Computed values

La$_{3}$BiAs$_{2}$ (space group Immm) | HSE06 | density of states within about 0.2 eV of the Fermi energy: 0.065 states/eV per atom | G$_{H}$: 38.83 GPa | polycrystalline Young's modulus (Hill): 96.49 GPa | Poisson's ratio (Hill): 0.243 | aggregate compressional wave velocity V$_{P}$: 4.112 km/s | transverse sound velocity v$_{t}$ of the polycrystalline aggregate: 2.397 km/s
LaRu$_{2}$GeP (space group I4mm), -1% biaxial strain in the (001) plane | r2SCAN+D3(BJ)-ATM | atomic volume: 17.6 Å3/atom
LaInSe$_{2}$ (space group Pmn2$_{1}$) | HSE06 (remark: without LO-TO splitting) | maximum zone-center phonon frequency (no LO-TO splitting): 202 1/cm
AgCd$_{2}$GaSe$_{4}$ (space group I-42m) | vdW-DF-cx (remark: doubtful: it includes the strain energy of another functional's geometry) | heat of formation: -0.46 eV/atom
MgCd4S2Se3 (space group Imm2) | DD-RSH-CAM | calculated minimum direct band gap: 2.468 eV
Fr$_{2}$CsAuF$_{6}$ (space group Fm-3m) | HSE06 | density of states within about 0.2 eV of the Fermi energy: 0.965 states/eV per atom
Hf3TaO (space group Pm-3m), +1.5% uniaxial strain along [110] | HSE06 | wavenumber of the lowest-lying optical phonon at the Brillouin zone centre (negative if imaginary): 109.5 1/cm
Ca2PH (space group P-3m1) | SCAN+rVV10 | atomic volume: 23.6 Å3/atom
Rh$_{5}$Zn (space group Cmmm) | PET-OMAD-S (machine-learned potential) | bulk modulus B$_{0}$: 238 GPa
CsTiO6Cl (space group P312) | DSH | calculated minimum direct band gap: 4.972 eV
TiCo$_{5}$ (space group Cmmm) | r2SCAN+rVV10 (remark: doubtful) | density of states within about 0.4 eV of the Fermi energy: 0.712 states/eV per atom | spin polarization P close to the Fermi level: -56.47 % | highest spin moment of any atom: 1.777 μB
BaPbSSe (space group R3m) | r2SCAN | heat of formation: -1.52 eV/atom
ruthenium monosilicide (RuSi) (space group P2$_{1}$/c) | vdW-DF-cx | atomic volume: 12.9 Å3/atom
carbon ditelluride (CTe$_{2}$) (space group Ibam) | r2SCAN+D3(BJ) | calculated minimum direct band gap: 0.479 eV
BaZrPb$_{2}$O$_{6}$ (space group P4mm) | PBEsol (remark: doubtful: two programs disagree under PBEsol) | directional harmonic mean hole mass ⟨1/m$_{h}$*⟩⁻¹: 1.131 mₑ
Zr$_{5}$Ta (space group P-62m), on the lattice of Ti5Ta | PBEsol | wavenumber of the lowest-lying optical phonon at the Brillouin zone centre (negative if imaginary): -87.69 1/cm
In (space group I4/mmm) | SCAN | atomic volume: 26.1 Å3/atom; vs measured: volume 26.02 Å³/atom (diffraction)
MgHgZnCdTe4 (space group Cm) | r2SCAN | wavenumber of the lowest-lying optical phonon at the Brillouin zone centre (negative if imaginary): 23.89 1/cm
Ga4As2BiP (space group I-4) | HSE12s | calculated minimum direct band gap: 0.782 eV
tungstia (WO$_{3}$) (space group P-42$_{1}$m) | HSE06 (remark: doubtful: two programs disagree under PBEsol) | calculated energy gap: 2.59 eV; vs measured: WO3 (P21/c): band gap 2.7 eV
CaC$_{2}$N$_{2}$Se$_{2}$ (space group C2/c), +3.6% uniaxial strain along [010], other dimensions held | HSE06 | average distance from each atom to its closest neighbor: 1.547 Å | minimum first-shell distance around N: 1.172 Å | longest N bond length in the first coordination shell: 1.172 Å
CaMn$_{2}$NP (space group Cmcm) | PBEsol | bulk modulus B$_{0}$: 173 GPa
BaCu$_{2}$O$_{2}$ (space group I4$_{1}$/amd), +1.5% shear strain between [100] and [001] | LDA | E(ε) − E(0): 0.187 meV/atom | shearing stress: 0.253 GPa
HfZrCoNi (space group Amm2), -2% biaxial strain in the (001) plane | PET-OMat-S (machine-learned potential) | atomic volume: 16.0 Å3/atom
Sc$_{3}$Zn$_{2}$Ga (space group P-3m1), +0.8% biaxial strain in the (0001) plane | HSE06 (remark: without LO-TO splitting) | maximum zone-center phonon frequency (no LO-TO splitting): 234 1/cm
BiAsTe$_{3}$ (space group Cm) | LDA | directional harmonic mean hole mass ⟨1/m$_{h}$*⟩⁻¹: 0.182 mₑ
InAl$_{5}$P$_{3}$Sb$_{3}$ (space group P3m1) | vdW-DF-cx | atomic volume: 26.0 Å3/atom
ordered Al$_{0.375}$In$_{0.625}$ (space group Amm2) | PET-MAD-S 1.6 (machine-learned potential) | atomic volume: 22.3 Å3/atom
Ag7Sn (space group Fm-3m), +0.5% biaxial strain in the (111) plane | HSE06 | atomic volume: 18.4 Å3/atom
chromium(III) phosphide (CrP) (space group I4$_{1}$md) | CHGNet 0.3.0 (machine-learned potential) | wavenumber of the lowest-lying optical phonon at the Brillouin zone centre (negative if imaginary): 85.35 1/cm
TiRhCu$_{2}$Al$_{8}$ (space group P422) | r2SCAN | density of states within about 0.4 eV of the Fermi energy: 0.433 states/eV per atom
Zr$_{2}$GeN (space group P6$_{3}$/mmc) | MS-PBEl | atomic volume: 15.9 Å3/atom